Task: estimate the sX-LDA result for SbInF6 (space group R-3).
Answer: calculated minimum direct band gap 4.653 eV

Q: What does HSE06@PBE give for MgZn2O3 (space group P3m1)?
A: The calculated minimum direct band gap is 3.060 eV.
In experiments on MgZn2O3 (alloy, P63mc), the band gap is 3.99 eV (film, optical transmission).

Q: What does HSE06+D3(BJ) give for In4SSeTe4 (space group Cm) (on the lattice of Sb4SSeTe4)?
A: The calculated minimum direct band gap is 0.243 eV.

Q: What does HSE06 give for Cd7Se5Te2 (space group R3m)?
A: The calculated minimum direct band gap is 0.961 eV.

Task: estimate the HSE06+D3 result for C6FI2N3O6 (space group C2) ([001] axis strained uniaxially by -2%).
Answer: calculated minimum direct band gap 3.195 eV, E(ε) − E(0) 0.315 meV per atom and uniaxial stress (+ tensile, − compressive) -0.144 GPa

Q: What does evGW0@r²SCAN give for Ag2HgSiS4 (space group Pmn21) (-3% (001) biaxial strain)?
A: The calculated minimum direct band gap is 1.653 eV and the median optical transition energy is 6.512 eV.

Task: estimate the HSE06 result for monoclinic yttrium sesquioxide (space group C2/m) (P = 20 GPa).
Answer: calculated minimum direct band gap 6.097 eV and median optical transition energy 11.45 eV
Experimentally, Y2O3 (Ia-3) at ambient pressure has a band gap of 5.6 eV (approximate).

Task: estimate the r2SCAN result for NbVO5 (space group P4/nmm) ([001] axis strained uniaxially by -1%).
Answer: calculated minimum direct band gap 2.055 eV

Task: estimate the r²SCAN+D3(BJ) result for C18H4Cl4P4S4 (space group P-1) (remark: doubtful: the cells may differ in a second way, such as a distortion that only some of them made, so their differences needn't come from the stated change).
Answer: calculated minimum direct band gap 0.949 eV

Q: What does r2SCAN give for Cd2Zn3S2Te3 (space group R3m) (+1% biaxial strain in the (0001) plane)?
A: The calculated minimum direct band gap is 0.554 eV.

Task: estimate the r²SCAN+D3(BJ) result for AlSBr (space group P21/m) (constrained to the AlSCl lattice).
Answer: calculated minimum direct band gap 3.335 eV

Task: estimate the r2SCAN result for Al5BN5P (space group Cm) (on the lattice of Ga5BN5P).
Answer: calculated minimum direct band gap 0.996 eV

Q: What does HSE06 give for Cd3Hg2ZnTe6 (space group P3m1)?
A: The calculated minimum direct band gap is 0.766 eV.

Task: estimate the HSE06 result for Na2SiSe3 (space group Cmc21) (+0.5% (001) biaxial strain).
Answer: calculated minimum direct band gap 3.411 eV, harmonic mean of the directional hole effective masses 1.000 m_0, E(ε) − E(0) 0.086 meV per atom and average in-plane stress (tensile positive) 0.272 GPa

Task: estimate the HSE06 result for YbPt (space group Pm-3m) (remark: doubtful).
Answer: calculated minimum direct band gap 0.545 eV

Q: What does HSE06+D3(BJ) give for HgGaBr4 (space group P-1)?
A: The calculated minimum direct band gap is 3.512 eV and the harmonic mean of the directional hole effective masses is 1.195 m_0.

Task: estimate the GLLB-SC result for chalcopyrite magnesium germanium diarsenide (+2.4% (100) biaxial strain).
Answer: calculated minimum direct band gap 1.448 eV

Q: What does PBEsol give for MgSc2Se2Te2 (space group C2)?
A: The calculated minimum direct band gap is 1.704 eV.

Task: estimate the HSE06 result for Sr2ZnPBi (space group Cmc21) (P = 4 GPa).
Answer: calculated minimum direct band gap 0.423 eV

Q: What does HSE06 give for Mg4CdHgSn2Se8 (space group Pm)?
A: The calculated minimum direct band gap is 2.026 eV.

Task: estimate the MN12-SX result for CaAg2GeS4 (space group I-42m).
Answer: calculated minimum direct band gap 1.481 eV

Task: estimate the rVV10 result for C3H3BrN2O3 (space group P21/m).
Answer: calculated minimum direct band gap 2.866 eV

Q: What does r²SCANh give for La2PbZrO6 (space group R3)?
A: The calculated minimum direct band gap is 4.171 eV and the median optical transition energy is 8.156 eV.

Task: estimate the HSE06 result for epsilon-molybdic anhydride (-0.5% (001) biaxial strain).
Answer: calculated minimum direct band gap 4.073 eV and median optical transition energy 7.125 eV
Experiment gives MoO3 (orthorhombic alpha-MoO3, Pnma) a smallest direct gap of 3.2 eV (nanostructure, diffuse reflectance spectroscopy).

Q: What does LDA give for carbon dioxide-III (space group Cmce) (P = 6 GPa)?
A: The calculated minimum direct band gap is 6.485 eV.

Q: What does HSE06 give for LiLaS2 (space group R-3m)?
A: The calculated minimum direct band gap is 3.668 eV and the harmonic mean of the directional hole effective masses is 1.039 m_0.

Q: What does B3PW91 give for Ca4TeSF4 (space group Cmmm) ([010] axis strained uniaxially by +2.4%)?
A: The calculated minimum direct band gap is 3.992 eV and the median optical transition energy is 7.203 eV.

Task: estimate the sX-LDA result for C14H12N2O4 (space group P-1).
Answer: calculated minimum direct band gap 3.408 eV

Q: What does HSE06 give for Cd4HgSe2Te3 (space group R3m) (+1.2% uniaxial strain along [11-20])?
A: The calculated minimum direct band gap is 0.701 eV, the E(ε) − E(0) is 0.557 meV per atom and the uniaxial stress (+ tensile, − compressive) is 0.520 GPa.

Q: What does PBEsol give for alpha-yttrium sulfofluoride (space group P4/nmm)?
A: The calculated minimum direct band gap is 1.107 eV.

Task: estimate the ωB97X result for SrHOBr (space group P63mc) (constrained to the SrHOCl lattice).
Answer: calculated minimum direct band gap 10.66 eV

Task: estimate the HSE06+D3 result for bismuthyl fluoride (space group R-3m) (+4.5% [1-100]/[0001] shear strain).
Answer: calculated minimum direct band gap 4.465 eV, E(ε) − E(0) 3.348 meV per atom and shear stress τ 1.512 GPa
Measurements on unstrained BiOF (P4/nmm) find a band gap of 3.64 eV.